With r²SCAN, we obtain for NH4Y(SO4)2·H2O [No. 14] an energy of formation of -1.57 eV per atom.
Experiment gives ZrN (Fm-3m) a plasma energy of 7.66 eV (film, 295 K, Drude-Lorentz fit to published optical spectra). Calculations on B1 ZrN with r²SCAN yield a unscreened plasma energy of free electrons of 8.89 eV, a lowest plasmon of 3.24 eV, a width of clear window above plasmon of 0.32 eV, a plasmonic quality −ε1/ε2 at 633 nm of 10, a sunlight absorbed by an opaque piece of 10 % and a daylight through a 10 nm film of 68 %.
With r2SCAN+rVV10, we obtain for zinc tungsten oxide (ZnWO4) [No. 15] a bulk over shear modulus of 1.62, a longitudinal sound speed of 4.09 km/s, a transverse sound speed of 2.38 km/s, a mean sound speed of 2.64 km/s, a Debye temperature of 346 K and a minimum lattice thermal conductivity of 0.95 W/(m K).
Calculations on rubidium thallium neptunium bromide (RbTlNpBr6) [No. 163] with r2SCAN+rVV10 yield a mean electron mass of 14.00 electron masses.
With r2SCAN+rVV10, we obtain for francium plutonium selenide (Fr2PuSe3) [No. 12] a magnetisation of 0.21 T.
Calculations on Ba2RhTeO6 [No. 166] with r²SCAN yield a field gradient Vzz (Rh) of 2.78 ×10²¹ V/m² and a field gradient's asymmetry (Rh) of 0.00.
With r²SCAN, we obtain for scandium palladium germanide (Sc2PdGe2) [No. 127] a volume of 17.9 Å³ per atom.
Calculations on sillenite-type Bi12VO20 with HSE yield a calculated band gap of 0.00 eV.
Calculations on recoil-free γ-ray resonance absorption by tin-119 in yttrium platinum tin silicide (Y2Pt4SnSi3) [No. 115] with r²SCAN yield an isomer shift against CaSnO3 or SnO2 (Sn) of 1.43 mm/s, a quadrupole splitting (Sn) of 0.94 mm/s, a field gradient Vzz (Sn) of -11.4 ×10²¹ V/m² and a field gradient's asymmetry (Sn) of 0.00.
With r2SCAN shifted to the HSE06 gap, we obtain for silver tantalum vanadium selenide (Ag2TaV2Se6) [No. 12] a calculated onset above band gap of 0.14 eV, an onset of direct absorption at 10 per μm of 1.28 eV, a direct absorption at 589 nm of 31 per μm and an efficiency of an ideal solar cell 0.5 μm thick by direct absorption of 23.6 %.
Calculations on Mn3O4F2 [P21/c] with r2SCAN+U yield a calculated band gap of 0.49 eV.
Calculations on the Cu-Ga compound Cu3Ga [No. 194] with r²SCAN yield a quadrupole coupling size (Ga) of 1.83 MHz and a highest NQR line (Ga) of 0.915 MHz.
Calculations on cesium bismuth nitride (CsBiN) [No. 12] with r2SCAN+rVV10 yield a states at the Fermi level of 0.34 per eV per atom.
With r2SCAN+rVV10, we obtain for thallium erbium magnesium bromide (TlErMgBr6) [No. 163] an energy of formation of -1.71 eV per atom.
Calculations on strontium aluminum rhodium oxide (Sr2AlRhO6) [No. 225] with r²SCAN yield a volume of 11.4 Å³ per atom.
Calculations on the La-Ta-Ir compound La2TaIr3 [No. 166] with r²SCAN yield an electrons per atom (filled shells, La 5d) of 2.3, a band centre from the Fermi level (filled shells, La 5d) of -2.81 eV, an electrons per atom (filled shells, La 4f) of 0.2, a band centre from the Fermi level (filled shells, La 4f) of -2.04 eV, an electrons per atom (filled shells, Ta 5d) of 3.9 and a band centre from the Fermi level (filled shells, Ta 5d) of -2.76 eV.